Within MS-B86bl, In3Al3P5Sb (P3m1, no. 156) is found to have a formation enthalpy of -0.32 eV per atom.
Within PET-OMat-S (machine-learned potential), Na2ScInCl6 (R3, no. 146) is found to have a formation enthalpy of -1.91 eV per atom.
Ir2Al3 (P-3m1, no. 164) was studied in r²SCAN+rVV10, where its formation enthalpy equals -0.81 eV per atom.
LaSn3P4 (Pm-3m, no. 221) was studied in HSE06 (remark: doubtful: it includes the strain energy of another functional's geometry), where its formation enthalpy equals -0.29 eV per atom.
Ag2Li2SrP2 (R-3m) was studied in PBEsol+D3(BJ) (remark: doubtful: it includes the strain energy of another functional's geometry), where its formation enthalpy equals -0.62 eV per atom.
AgGa4AlSe8 (P-42m, no. 111) was studied in HSE06, where its formation enthalpy equals -0.71 eV per atom.
Within r²SCAN, Ge3In2S6 (R3m, no. 160) (remark: doubtful: it includes the strain energy of another functional's geometry) is found to have a formation enthalpy of -0.43 eV per atom.
Within RPA@PBEsol, NbMnRu2 (P4/mmm, no. 123) (remark: doubtful: it includes the strain energy of another functional's geometry) is found to have a formation enthalpy of -0.26 eV per atom.
MgMoRh2 (P4/mmm, no. 123) was studied in r²SCAN, where its formation enthalpy equals -0.34 eV per atom.
Mg2CdHgZn2Te6 (P2, no. 3) was studied in PBEsol, where its formation enthalpy equals -0.40 eV per atom.
Cd2HgS2Te (I-4m2, no. 119) was studied in PBEsol, where its formation enthalpy equals -0.36 eV per atom.
LiCuS (P63/mmc, no. 194) was studied in LDA (remark: doubtful: it includes the strain energy of another functional's geometry), where its formation enthalpy equals -0.79 eV per atom.
Within HSE06, NbPd2Al (P4/mmm, no. 123) is found to have a formation enthalpy of -0.73 eV per atom.
Within PET-MAD-S 1.6 (machine-learned potential), Cd2Pb2S3Se (Pmm2) is found to have a formation enthalpy of -0.59 eV per atom.
Within LDA, ZnCd3SSe2Te (Cm) (remark: doubtful: it includes the strain energy of another functional's geometry) is found to have a formation enthalpy of -0.51 eV per atom.
Within MS2, HgAlAsSe (R3m, no. 160) (remark: doubtful: it includes the strain energy of another functional's geometry) is found to have a formation enthalpy of -0.43 eV per atom.
Within r²SCAN+SOC, MgYGaGe2 (P3m1, no. 156) is found to have a formation enthalpy of -0.55 eV per atom.
TiNbCAs (P-6m2, no. 187) was studied in SCAN, where its formation enthalpy equals -0.89 eV per atom.
AgCuZnGeSe4 (I-4, no. 82) was studied in LDA (remark: doubtful: it includes the strain energy of another functional's geometry), where its formation enthalpy equals -0.28 eV per atom.
La3Cu (P4/mmm, no. 123) was studied in r²SCAN+D4, where its formation enthalpy equals -0.03 eV per atom.
InBiCl6 (P312, no. 149) was studied in rVV10, where its formation enthalpy equals -1.22 eV per atom.
BeSiP2 (I-42d) was studied in r²SCAN, where its formation enthalpy equals -0.45 eV per atom.
SiO2 (I-42d, no. 122) was studied in PBEsol, where its formation enthalpy equals -2.86 eV per atom. Experimentally, SiO2 (P3221) has a formation enthalpy of -910.6 kJ/mol, or -3.146 eV/atom (298.15 K, CODATA key value).
Within r²SCAN, Hf3NbTa4Ge4 (Amm2, no. 38) is found to have a formation enthalpy of -0.58 eV per atom.